First-principles data

rutile GeO$_2$ (P4$_2$/mnm) (+1% equibiaxial strain in (100)) was studied in PBE (remark: without LO-TO splitting), where its top optical phonon equals 776 cm-1. In the lab, unstrained GeO2 (rutile-type, P42/mnm) shows a highest zone-centre phonon of 873 cm⁻¹ (300 K, micro-Raman spectroscopy).